r²SCAN run on Cu4SnIn in F-43m, No. 216, lattice parameters set to InNbCu4 values (remark: without LO-TO splitting) finished: top optical phonon = 322 cm-1
PBEsol+D3(BJ) run on CuSnBi in F-43m, at 1.5 GPa (remark: without LO-TO splitting) finished: top optical phonon = 132 cm-1
PBEsol+SOC run on SrAsH in P21/m (remark: without LO-TO splitting) finished: top optical phonon = 1861 cm-1
GGA-PBEsol run on AgCuSrGeSSe3 in P1, No. 1 (remark: without LO-TO splitting) finished: top optical phonon = 363 cm-1
GGA-PBEsol run on ScAlSi in Cmcm (remark: without LO-TO splitting) finished: top optical phonon = 397 cm-1
GGA-PBEsol run on BaZn3In in I4mm (remark: without LO-TO splitting) finished: top optical phonon = 160 cm-1
GGA-PBEsol run on TiLaSi in P4/nmm, No. 129 (remark: without LO-TO splitting) finished: top optical phonon = 308 cm-1
HSE run on AlIr2VY in I-4m2, No. 119 (remark: without LO-TO splitting) finished: top optical phonon = 355 cm-1
GGA-PBEsol run on ZnCoSr2O2Se2 in P3m1, No. 156 (remark: not the ground state; doubtful: the cells may be in different spin or electronic states, so their differences needn't come from the stated change; without LO-TO splitting) finished: top optical phonon = 619 cm-1
r²SCAN run on GaCuBe2Se4 in I-42m, No. 121 (remark: without LO-TO splitting) finished: top optical phonon = 508 cm-1
r²SCAN run on Al4NAs2Bi in I-4, No. 82 (remark: without LO-TO splitting) finished: top optical phonon = 548 cm-1
PBEsol+D3 run on CdBa2Te2F2 in P-4m2, No. 115 (remark: without LO-TO splitting) finished: top optical phonon = 263 cm-1
r²SCAN run on RhVZr2 in P4/mmm, No. 123 (remark: without LO-TO splitting) finished: top optical phonon = 244 cm-1
PET-OMat-S (machine-learned potential) run on PdHfGe in P-6m2, No. 187 (remark: without LO-TO splitting) finished: top optical phonon = 234 cm-1
GGA-PBEsol run on Al2CuTi in R3m, No. 160 (remark: without LO-TO splitting) finished: top optical phonon = 331 cm-1
GGA-PBEsol run on Li3TaO4 in C2/m, -2% biaxial strain in the (001) plane (remark: without LO-TO splitting) finished: top optical phonon = 743 cm-1
HSE run on Bi4Cu2Mg2Ba3 in P-3m1, No. 164 (remark: without LO-TO splitting) finished: top optical phonon = 238 cm-1
Stillinger-Weber (force field) run on Zn4SSeTe2 in Cm, No. 8, -3% [010] uniaxial strain (remark: without LO-TO splitting) finished: top optical phonon = 415 cm-1
SevenNet-l3i5 (machine-learned potential) run on ordered Mg0.5Hg0.5S in Pmn21, No. 31 (remark: without LO-TO splitting) finished: top optical phonon = 316 cm-1
GGA-PBEsol run on hexagonal zinc sulphide, -2.4% [11-20] uniaxial strain (remark: without LO-TO splitting) finished: top optical phonon = 339 cm-1; vs experiment: unstrained ZnS (F-43m): highest zone-centre phonon 278 cm⁻¹ (at 16 K, by Raman scattering)
MACE-MPA-0 (machine-learned potential) run on Ga2PtRh3 in P2/m, No. 10, under biaxial strain of +2% in the (001) plane (remark: without LO-TO splitting) finished: top optical phonon = 219 cm-1
SevenNet-l3i5 (machine-learned potential) run on Pb5Se7 in C2/m, No. 12, lattice parameters set to Sn5Se7 values (remark: without LO-TO splitting) finished: top optical phonon = 146 cm-1
GGA-PBEsol run on ordered Ge0.3Si0.7 in Imm2, No. 44, lattice parameters set to Sn3Si7 values (remark: without LO-TO splitting) finished: top optical phonon = 431 cm-1; vs experiment: Ge0.3Si0.7 (alloy, Fd-3m): highest zone-centre phonon 499 cm⁻¹ (film, Raman)
GGA-PBEsol run on TlLiO2 in P3m1, No. 156 (remark: without LO-TO splitting) finished: top optical phonon = 547 cm-1
GFN1-xTB (tight binding) run on Si3C in P-3m1, No. 164, +2% [11-20] uniaxial strain (remark: without LO-TO splitting) finished: top optical phonon = 658 cm-1
HSE run on Au2LaSi2 in I4/mmm, No. 139 (remark: without LO-TO splitting) finished: top optical phonon = 418 cm-1
HSE run on La2ZnO2 in I4/mmm (remark: without LO-TO splitting) finished: top optical phonon = 407 cm-1
PET-OMAD-S (machine-learned potential) run on BaTa2O6 in C2/m (remark: without LO-TO splitting) finished: top optical phonon = 831 cm-1
GGA-PBEsol run on Ta2Pb4O9 in P63/m, No. 176 (remark: without LO-TO splitting) finished: top optical phonon = 774 cm-1
r²SCAN run on AlIn4P4Sb in R3m, No. 160, lattice parameters set to In4AlAs4Sb values (remark: without LO-TO splitting) finished: top optical phonon = 389 cm-1
PET-OMat-S (machine-learned potential) run on AlBSb2 in P-4m2, No. 115 (remark: without LO-TO splitting) finished: top optical phonon = 518 cm-1
Stillinger-Weber (force field) run on ordered Hg0.5Zn0.5Se in Pmc21, No. 26 (remark: without LO-TO splitting) finished: top optical phonon = 313 cm-1